DFT results

Task: estimate the PBE result for the (0001) surface of β-Sn3N4 (P63/m) (3.4 Å film).
Answer: valence band maximum below the vacuum level 6.28 eV
When Sn3N4 (Fd-3m) is measured, the ionisation energy is 5.9 eV (film).

Task: estimate the r2SCAN result for orthorhombic CoNiGe2 (Pmn21).
Answer: DOS within ~0.2 eV of EF 0.300 states/eV per atom

Q: What does GFN1-xTB (tight binding) give for GaP?
A: The B0 is 69 GPa.
As measured, GaP (F-43m) has a bulk modulus of 88.7 GPa.

Task: estimate the r2SCAN result for a neutral arsenic interstitial in InAs (cell size N_atoms = 32).
Answer: net spin magnetic moment per cell 0.926 μB and maximum atom-resolved spin moment 0.167 μB

Task: estimate the WC result for cubic Li2MgTl (Fm-3m) (remark: doubtful).
Answer: DOS within ~0.4 eV of EF 0.309 states/eV per atom

Task: estimate the r2SCAN result for a (0001)-oriented trigonal LiAg2 surface (P-3m1) (thickness t = 13.7 Å).
Answer: E_vac − EF 3.94 eV

Task: estimate the PBEsol+D3 result for PbSiCS (R3m) (remark: doubtful).
Answer: directional harmonic mean hole mass ⟨1/mh*⟩⁻¹ 0.733 m₀

Q: What does PBE give for the (100) surface of epsilon-Ti2N (P42/mnm) (5.0 Å film)?
A: The surface energy σ is 2.62 J/m2.

Q: What does PET-OMAD-S (machine-learned potential) give for monoclinic NbAsP (C2/m)?
A: The B0 is 138 GPa.

Task: estimate the r2SCAN result for a (1 0 0)-oriented tetragonal CoNi2Si6 surface (I4/mmm) (thickness t = 5.7 Å) (remark: doubtful: it includes the strain energy of another functional's geometry).
Answer: surface energy σ 1.73 J/m2

Q: What does PBEsol give for the neutral indium vacancy (site 2 of 5) in trigonal Pt3In5Al (P3m1) (cell size N_atoms = 36)?
A: The DOS within ~0.4 eV of EF is 0.397 states/eV per atom.

Q: What does CHGNet 0.3.0 (machine-learned potential) give for a (1 0 0)-oriented monoclinic ordered CoGe0.5Si0.5 surface (P21) (thickness t = 9.1 Å)?
A: The surface energy σ is 0.74 J/m2.

Q: What does PBEsol give for the (100) surface of BaTe3 (P-421m) (11.9 Å film)?
A: The surface energy σ is 0.29 J/m2.

Task: estimate the LDA result for a (11-20)-oriented trigonal InSc2N3 surface (P3m1) (thickness t = 6.9 Å).
Answer: surface energy σ 1.75 J/m2

Q: What does LDA give for the (311) surface of Cu (Fm-3m) (10.7 Å film) (remark: doubtful: it includes the strain energy of another functional's geometry)?
A: The surface energy σ is 2.10 J/m2.
In the lab, Cu (Fm-3m) shows a mean surface energy of 1.725 J/m² (crystal-vapor).

Q: What does PBE+D3(BJ) give for the neutral sulfur vacancy (site 2 of 3) in trigonal TiSnS3Se (P3m1) (cell size N_atoms = 24) (remark: doubtful: the moment doesn't fit the electron count, so bands are partly filled on this k-mesh)?
A: The net spin magnetic moment per cell is 1.836 μB and the maximum atom-resolved spin moment is 0.406 μB.